NaCl-type RbI by r2SCAN meta-GGA → melting temperature Tm 820.7 K; vs measured: melting point = 920 K
CsCl-type CsI, at 3 GPa by r2SCAN meta-GGA → melting temperature Tm 1775 K; vs measured: CsI (CsCl type, Pm-3m) at ambient pressure: melting point = 627 °C
B1 PbS, at 6 GPa by r2SCAN meta-GGA → melting temperature Tm 1749 K; vs measured: PbS (galena, Fm-3m) at ambient pressure: melting point = 1112 °C
antifluorite Mg2Pb by r2SCAN meta-GGA → melting temperature Tm 884.1 K; vs measured: melting point = 550 °C (cubic)
CsCl-type NiGa by r2SCAN meta-GGA → melting temperature Tm 1285 K; vs measured: melting point = 1493 K (β, congruent)
B2 IrAl (Pm-3m) by r2SCAN meta-GGA → melting temperature Tm 2650 K, νH 0.310, longitudinal sound velocity vl (polycrystalline) 5.437 km/s, S-wave velocity of the polycrystalline material 2.851 km/s, θD from elastic constants 399.5 K; vs measured: melting point = 2393 K (phase-diagram study by thermal analysis)
CoB (Pnma), at 5 GPa by r2SCAN meta-GGA → melting temperature Tm 1953 K; vs measured: CoB (orthorhombic, Pnma) at ambient pressure: melting point = 1460 °C
Tl3AsSe3 (R3m), at 3 GPa by r2SCAN meta-GGA → melting temperature Tm 770.0 K; vs measured: Tl3AsSe3 (R3m) at ambient pressure: melting point = 584 K
rocksalt RbCl (Fm-3m) by r2SCAN meta-GGA → melting temperature Tm 921.8 K; vs measured: melting point = 715 °C
MgO, at 6 GPa by r2SCAN meta-GGA → melting temperature Tm 3938 K; vs measured: MgO (NaCl type, Fm-3m) at ambient pressure: melting point = 2850 °C, or 3123 K (indicative value)
ZnO by r2SCAN meta-GGA → melting temperature Tm 2015 K; vs measured: melting point = 1975 °C (zincite)
B3 MgSe by r2SCAN meta-GGA → melting temperature Tm 1579 K; vs measured: MgSe (rock salt, Fm-3m): melting point = 1560 K